First-principles data

| Formula | Symmetry | Case | Theory | Remark | Result | measured |
|---|---|---|---|---|---|---|
| Al3In2As3P2 | Imm2, #44 | at 4 GPa | PBEsol | doubtful | average electronic part of the relative permittivity 9.991; static refractive index n(0) averaged over directions 3.161 | - |
| Si2CGe | P3m1 | +1.6% biaxial strain in the (0001) plane | r2SCAN | - | strain along the (0001) plane normal -0.480 % | - |
| Zr4V3CrGe4 | C2/m | at 5 GPa | r2SCAN | - | D(E) averaged from about 0.4 eV below to about 0.4 eV above EF 0.456 states/eV per atom | - |
| SnGe (tin germanide) | P3m1, #156 | at 4.5 GPa | PBEsol | - | atomic volume 26.7 Å³ per atom | - |
| LuMn2Si2 | I4/mmm | - | TM | - | atomic volume 14.7 Å³ per atom | - |
| half-Heusler PtTiGe | F-43m, #216 | at 5 GPa | PBEsol+DMFT | - | largest screened d-shell local moment in the paramagnetic phase 0.015 Bohr magnetons; maximum equal-time d-shell moment 1.573 Bohr magnetons | - |
| PdAuNiSn | P3m1 | - | r2SCAN | - | intrinsic resistivity at 300 K 15.5 uOhm cm | - |
| barium diazenide | C2/c, #15 | - | GAM | - | atomic volume 19.7 Å³ per atom | volume 18.37 Å³/atom (295 K, diffraction) |
| Ti4C (titanium carbide) | I41/amd, #141 | - | PBEsol | - | bulk modulus B 155 GPa | - |
| intermetallic CuGaAl | F-43m, #216 | - | r2SCAN | without LO-TO splitting | maximum zone-center phonon frequency (no LO-TO splitting) 267 cm^-1 | - |
| NaAgAlF6 (sodium silver aluminum fluoride) | C2, #5 | - | r2SCAN+SOC | - | atomic volume 13.2 Å³ per atom | - |
| intermetallic MnCo | Pm-3m, #221 | +2.4% biaxial strain in the (110) plane | r2SCAN | - | atomic volume 11.8 Å³ per atom | - |
| Cd2HgMnS4 (cadmium mercury manganese sulfide) | R3m, #160 | - | PET-OMat-S (machine-learned potential) | not the ground state | Voigt–Reuss–Hill shear modulus 17.20 GPa; E_VRH 46.61 GPa; stiffness matrix element C11 81.41 GPa; stiffness matrix element C12 41.74 GPa; stiffness matrix element C13 36.55 GPa; stiffness matrix element C33 89.31 GPa | - |
| Re3WS6Te2 | P3m1, #156 | - | MS0 | doubtful: it includes the strain energy of another functional's geometry | formation enthalpy -0.14 eV/atom | - |
| SnZrCl6 (tin zirconium chloride) | R-3, #148 | - | r2SCAN | - | minimum optical phonon frequency ω_min at the Γ point (imaginary modes negative) 39.56 cm^-1; average electronic part of the relative permittivity 4.308; static refractive index n(0) averaged over directions 2.076 | - |
| Fe2TaGe (iron tantalum germanide) | Fm-3m, #225 | - | PBEsol | - | atomic volume 12.5 Å³ per atom | - |
| AlB3As4 | R3m, #160 | at 5 GPa | PBEsol | without LO-TO splitting | maximum zone-center phonon frequency (no LO-TO splitting) 700 cm^-1 | - |
| intermetallic IrAlCu6 | P4/mmm, #123 | - | r2SCAN | - | ρ_calc 10.25 g cm⁻³; mean NN distance 2.534 Å; lattice parameter along the a axis 3.777 Å; lattice constant c 6.817 Å; ⟨dNN⟩ (Al site, 12-fold coordination) 2.572 Å | - |
| Li2TlI3 | P-4m2 | at 4 GPa | AM05 | without LO-TO splitting | maximum zone-center phonon frequency (no LO-TO splitting) 424 cm^-1 | - |
| Ca2SnS3 | P-3m1 | - | PET-MAD-S 1.6 (machine-learned potential) | - | atomic volume 23.9 Å³ per atom | - |
| TlGa4AlP6 (thallium gallium aluminum phosphide) | P3m1, #156 | - | r2SCAN | without LO-TO splitting | maximum zone-center phonon frequency (no LO-TO splitting) 459 cm^-1 | - |
| Al5Sb3As2 | Cm, #8 | +0.75% biaxial strain in the (001) plane | HSE06 | - | longest Al bond length in the first coordination shell 2.671 Å; strain along the (001) plane normal -0.579 % | - |
| Ru2YGeSi | I4mm, #107 | +3% biaxial strain in the (001) plane | rMS-RPBEl | - | calculated bandgap 0.00 eV | - |
| intermetallic SrCaAuAl | Amm2, #38 | on the lattice of SrCaAuZn | r2SCAN | - | calculated bandgap 0.00 eV | - |